Calculated properties

With DFT-r2SCAN, we obtain for SrFeOsO6 (P312) a magnetic moment of 0.22 μB per atom.
With HSE12s, we obtain for VCrNbC3 (C2) a magnetic moment of 0.38 μB per atom.
Calculations on CuFeSb (P4/nmm, No. 129) with HISS yield a magnetic moment of 0.93 μB per atom. Experimentally, it has a saturation moment per atom of 0.5667 μB (polycrystal, 2 K, SQUID magnetometry).
With r²SCAN+rVV10, we obtain for RuAuF6 (R-3, No. 148) (remark: not the ground state) a magnetic moment of 0.38 μB per atom.
With revTPSS, we obtain for NbFeP (F-43m, No. 216) (at the lattice parameters of NbFeAs) a magnetic moment of 0.00 μB per atom.
Calculations on NaFeI4 (I-4, No. 82) with r²SCAN50 yield a magnetic moment of 0.00 μB per atom.
With DFT-r2SCAN, we obtain for D019 WCo3 (P6_3/mmc, No. 194) ((0001)-plane biaxial strain: -1%) a magnetic moment of 0.44 μB per atom.
Calculations on CrMo (Fd-3m) (on the lattice of VMo) with DFT-HSE06 yield a magnetic moment of 0.00 μB per atom.
With DFT-r2SCAN, we obtain for CrRh4CuGa2 (P4/mmm, No. 123) (under 7.5 GPa) a magnetic moment of 0.00 μB per atom.
Calculations on Mn3Co4Ru2Bi3 (Imm2) with HSE12s yield a magnetic moment of 1.71 μB per atom.
Calculations on CuGeF6 (P-1) (-1% biaxial strain in the (001) plane) with DFT-HSE06 yield a magnetic moment of 0.12 μB per atom.
Calculations on MnAgZnIn (P4mm, No. 99) with DFT-r2SCAN yield a magnetic moment of 0.89 μB per atom.
With LDA (VWN), we obtain for Fe5Al3 (Im-3m, No. 229) a magnetic moment of 0.74 μB per atom.
With DFT-PBEsol, we obtain for Cu2CrO2 (P-3m1, No. 164) (remark: not the ground state) a magnetic moment of 0.53 μB per atom.
With LAK, we obtain for FeMo3Al2 (P3m1, No. 156) (remark: not the ground state; doubtful) a magnetic moment of 0.35 μB per atom.
Calculations on Co4Ti3Al (Im-3m, No. 229) (at the lattice parameters of Co4Ti3Fe) with vdW-DF-cx yield a magnetic moment of 0.22 μB per atom.
With DFT-r2SCAN, we obtain for DyMn2O6 (P-31m) (remark: not the ground state) a magnetic moment of 1.16 μB per atom.
Calculations on LiRuBr4 (I-4, No. 82) with r²SCAN0 (remark: doubtful: a missing or small moment may come from starting with too little spin, or none) yield a magnetic moment of 0.17 μB per atom.
With r²SCAN+rVV10, we obtain for Co4Ti3Ni (Im-3m, No. 229) a magnetic moment of 0.35 μB per atom.
With DFT-HSE06, we obtain for Ru2Co3Ag (P4/mmm) (remark: doubtful: it relaxed to a cell whose proportions differ from the given one's by over 8%) a magnetic moment of 1.64 μB per atom.
Calculations on Mn2AsPSe8 (P-1, No. 2) with MGGAC yield a magnetic moment of 0.40 μB per atom.
Calculations on Gd3GaO (Pm-3m, No. 221) (-2.4% axial strain in the [001] direction) with DFT-r2SCAN (remark: not the ground state) yield a magnetic moment of 4.43 μB per atom.
With OFR2, we obtain for CoNi2Ga (P4/mmm, No. 123) (-2% axial strain in the [001] direction) a magnetic moment of 0.51 μB per atom.
With LDA+U, we obtain for Pb2CrSbO6 (C2/m, No. 12) a magnetic moment of 0.30 μB per atom.
With WC, we obtain for CoNiCu (P3m1, No. 156) a magnetic moment of 0.72 μB per atom.
Calculations on Gd2BiO2 (I4/mmm) (+0.5% uniaxial strain along [001]) with DFT-r2SCAN yield a magnetic moment of 2.80 μB per atom.
With PBEsol+SOC, we obtain for AgMnO2 (C2/m, No. 12) (remark: not the ground state) a magnetic moment of 1.00 μB per atom.
With DFT-PBEsol, we obtain for DyRh2PtB (P4/mmm, No. 123) a magnetic moment of 0.99 μB per atom.
With DFT-r2SCAN, we obtain for TiAlO3 (R-3) a magnetic moment of 0.20 μB per atom.
With DFT-HSE06, we obtain for τ-MnAl (P4/mmm) a magnetic moment of 1.82 μB per atom.
Calculations on FePt2Pd (P4/mmm, No. 123) with r²SCAN+rVV10 (remark: not the ground state) yield a magnetic moment of 1.03 μB per atom.
Calculations on CoNi2Cu (R-3m, No. 166) with DFT-PBEsol yield a magnetic moment of 0.68 μB per atom.